When BiZrBaNaO6 (P4/nmm) is calculated with GGA-PBE, the relative energy vs. F-43m ordering is -4.751 meV/atom.
We ran DFT-LDA on Cd2AsI (R3m) and found that its E_f is -0.3 eV atom⁻¹.
We ran GGA-PBEsol on GaAl2N3 (P3m1) and found that its static ε_r is 9.
When ZnCd2S2Se (Cm) is calculated with DFT-LDA, the E_f is -0.7 eV atom⁻¹.
When GaIn3P4 (Amm2) (+1.5% equibiaxial strain in (001)) is calculated with DFT-LDA, the m_e* is 0.05 m_0.
When cubic perovskite yttrium monoaluminate (Pm-3m) is calculated with MACE-MPA-0+D3(BJ) (machine-learned potential), the lowest zone-center optical phonon frequency (negative if imaginary) is 54.46 cm-1.
We ran revPBE on Ni3Te2 (P21/m) (+1% biaxial (001) strain at constant perpendicular cell length) and found that its mean density of states in a window of roughly ±0.2 eV centred on E_F is 1.016 states/eV per atom, its energy relative to the unstrained structure is 2.001 meV/atom and its direction-averaged in-plane stress σ_ip (positive for tension) is 1.709 GPa.
When CdZnSn2O6 (R3) (-2.25% biaxial strain in the (10-10) plane, other dimensions held) is calculated with GGA-PBEsol (remark: doubtful), the direction-averaged hole mass m_h (harmonic mean) is 2.253 m_0 and the energy relative to the unstrained structure is 14.01 meV/atom.
Experiment gives Li2SiO3 (Cmc21) a volume of 9.83 Å³/atom (298 K, diffraction). When dilithium metasilicate (Cmc21) is calculated with rev-vdW-DF2, the volume is 10 A^3/atom.
We ran r²SCAN on Ti5HfC2N2 (C2) and found that its E_f is -1.2 eV atom⁻¹.
We ran PET-OMAD-S (machine-learned potential) on WPbSe4 (I41/a) and found that its compression modulus is 37 GPa.
We ran GGA-PBEsol on BiSnMn6 (P-6m2) (-3% equibiaxial strain in (11-20)) and found that its calculated VBM–CBM gap is 0.0 eV.
We ran optB88-vdW on ZnHf (Pm-3m) and found that its volume is 18 A^3/atom.
We ran GGA-PBEsol on NiFe3 (Pm-3m) (same cell size and shape as Fe3Pt) and found that its average nearest-neighbor distance is 2.599 Å and its mean Ni-site bond distance (CN = 12) is 2.599 Å.
When Fe3Hf (R-3m) is calculated with r²SCAN+rVV10, the net magnetic moment μ is 1.6 μB/atom.
When Mg4HfSiO8 (C2/m) is calculated with MACE-MPA-0 (machine-learned potential), the G_H is 75.60 GPa, the E_VRH is 193.4 GPa, the Poisson's ratio (Hill) is 0.279, the polycrystalline longitudinal elastic wave velocity v_l is 7.289 km/s, the transverse elastic wave velocity in the polycrystal is 4.035 km/s and the Debye temperature from elastic constants is 601.2 K.
We ran GGA-PBE on Li3Au (Fm-3m) and found that its E_f is -0.4 eV atom⁻¹.
We ran WC on L10 IrV (P4/mmm) (+1.5% biaxial (001) strain at constant perpendicular cell length) and found that its calculated VBM–CBM gap is 0.0 eV.
We ran GGA-PBEsol on TlZnDy (P63/mmc) (same cell size and shape as LaZnTl) and found that its mean density of states in a window of roughly ±0.2 eV centred on E_F is 2.665 states/eV per atom, its near-E_F spin polarization is -78.97 % and its largest local magnetic moment (spin contribution) is 4.637 μB.
When LiAgO (P63/mmc) (same cell size and shape as NaLiO) is calculated with WC (remark: doubtful), the mean density of states in a window of roughly ±0.2 eV centred on E_F is 0.135 states/eV per atom.
We ran r²SCAN on GaAlSe3 (C2/m) (on the lattice of GaAlS3) and found that its average nearest-neighbor distance is 2.332 Å and its mean first-shell distance ⟨R⟩ for the Se site is 2.394 Å.
We ran GGA-PBEsol on SnCuCo (P63/mmc) and found that its E_f is 0.1 eV atom⁻¹.
We ran PET-OMat-S (machine-learned potential) on ReC2 (P63/mmc) and found that its E_f is 1.3 eV atom⁻¹.
When Zn2CdMg3S6 (Pm) is calculated with SevenNet-0 (machine-learned potential), the G_H is 22.95 GPa, the E_VRH is 60.82 GPa, the Poisson's ratio (Hill) is 0.325, the polycrystalline longitudinal elastic wave velocity v_l is 5.333 km/s, the transverse elastic wave velocity in the polycrystal is 2.715 km/s and the Debye temperature from elastic constants is 320.4 K.